Crystal, Symmetry, System, Theory, Remark, Result, experiment
S, No. 12, under 2 GPa pressure, rev-vdW-DF2, -, volume per atom 21 Å³ per atom, "S (Fddd) at ambient pressure: volume = 26.15 Å³/atom (293 K, diffraction)"
ordered Co3PdSi0.5Ge1.5, No. 156, -, DFT-PBEsol, -, theoretical density 9.394 g/cm³; average nearest-neighbor distance 2.362 Å; cell length a 3.960 Å; c lattice constant 10.57 Å; average distance from the Pd site to its first coordination shell 2.738 Å, -
HgCu2SiSeTe3, No. 8, "Cm-ordered, unlike-pair fraction 50%", PET-MAD-S 1.6 (machine-learned potential), -, volume per atom 27 Å³ per atom, -
Ni2Ba3Ge4O14, No. 5, -, DFT-r2SCAN, -, highest spin moment of any atom 1.800 Bohr magnetons, -
CaN6, No. 70, (100) plane strained biaxially by -1.2%, DFT-HSE06, -, calculated electronic band gap 4.7 eV, -
Pb3Nb2O8, R-3m, -, DFT-r2SCAN, -, mh* (harmonic average over directions) 0.922 m0, -
ordered Sn3PbTe0.5Se3.5, No. 139, -, DFT-r2SCAN, -, formation energy per atom -0.4 eV/atom, -
Ga2PbSe2Te2, No. 66, -, DFT-PBEsol, doubtful, polycrystalline transverse sound velocity 1.433 km/s; elastic Debye temperature θD 156.6 K, -
delafossite CoPtO2, -, shear strain of +1.12% between the [1-100] and [0001] directions, DFT-r2SCAN, -, D(E) averaged from about 0.2 eV below to about 0.2 eV above EF 0.118 states/eV per atom; strain energy 0.345 meV atom⁻¹; shear stress σs 0.964 GPa, -
Zn2Hg2PbSe5, No. 160, -, DFT-r2SCAN, -, formation energy per atom -0.5 eV/atom, -
RuV7, No. 139, -, DFT (LDA), -, D(E) averaged from about 0.2 eV below to about 0.2 eV above EF 1.099 states/eV per atom, -
SnCu4Sb, No. 99, -, SevenNet-l3i5 (machine-learned potential), -, GH 17.43 GPa; Young's modulus E in the Hill approximation 49.31 GPa; elastic stiffness coefficient c11 126.7 GPa; elastic stiffness coefficient c12 68.00 GPa; elastic stiffness coefficient c13 88.09 GPa; elastic stiffness coefficient c33 130.7 GPa, -
AlPtPdHf, No. 216, -, HISS, -, volume per atom 16 Å³ per atom, -
L12 TiCo3, Pm-3m, -0.75% uniaxial strain along [111], DFT-PBEsol, -, volume per atom 11 Å³ per atom, unstrained TiCo3 (Pm-3m): volume = 11.38 Å³/atom (diffraction)
ordered TiTa1.5Nb1.5, No. 71, -, DFT-r2SCAN, -, calculated electronic band gap 0.0 eV, -
ordered RuSi0.5Ge0.5, No. 164, -, WC, -, D(E) averaged from about 0.4 eV below to about 0.4 eV above EF 0.234 states/eV per atom, -
Zr4Mg5, No. 139, (110) plane strained biaxially by +1%, EAM (force field), -, volume per atom 22 Å³ per atom, -
AlCuCoRu, No. 99, -, PET-OMat-S (machine-learned potential), -, formation energy per atom -0.1 eV/atom, -
VMgO3, No. 63, -, DFT-HSE06, doubtful: it includes the strain energy of another functional's geometry, formation energy per atom -2.8 eV/atom, -
CS2, No. 62, under 0.5 GPa pressure, HSE06+D3, without LO-TO splitting, top zone-centre optical mode 1575 cm-1, CS2 (Cmce) at ambient pressure: highest zone-centre phonon = 1530 cm⁻¹ (ATR infrared)
CrW4NbTiTa, No. 166, "R-3m-ordered, unlike-pair fraction 100%", r²SCAN+rVV10, -, formation energy per atom 0.1 eV/atom, -
Ti7Ag, No. 225, -, RPA@r²SCAN, -, formation energy per atom 0.1 eV/atom, -
MgZn3S4, P-43m, -, evGW@r²SCAN, -, calculated electronic band gap 4.2 eV, "Zn0.75Mg0.25S (alloy, P63mc): band gap = 3.95 eV (film, 300 K, optical transmission)"
GaNi4Zr2Sb, No. 164, uniaxial [1-100] strain of -2%, DFT-r2SCAN, -, D(E) averaged from about 0.2 eV below to about 0.2 eV above EF 0.501 states/eV per atom; strain energy 3.925 meV atom⁻¹; applied uniaxial stress (σ > 0 for tension) -4.135 GPa, -